{"formula": "CuZnS2", "sg": "P3m1", "xc": "DFT (PBEsol)", "DOS near EF (about ±0.2 eV) [states/eV per atom]": 0.469, "mean Fermi velocity ⟨vF⟩ [10⁵ m/s]": 4.003}
{"formula": "β-beryllium nitride", "case": "-1.5% biaxial strain in the (0001) plane", "xc": "DFT (PBEsol)", "theoretical bandgap [eV]": 3.1, "experimental value": "Be3N2 (Ia-3): band gap 3.8 eV (film, ellipsometry)"}
{"formula": "CrO2Cl2", "sg": "P2_1", "xc": "LC-ωPBE", "theoretical lowest direct band-gap energy E_dir [eV]": 9.096}
{"formula": "WZr2Mo2C5", "sg": "R3m", "xc": "PET-OMAD-S (machine-learned potential)", "softest optical mode frequency at q = 0 (negative if unstable) [cm⁻¹]": 40.25}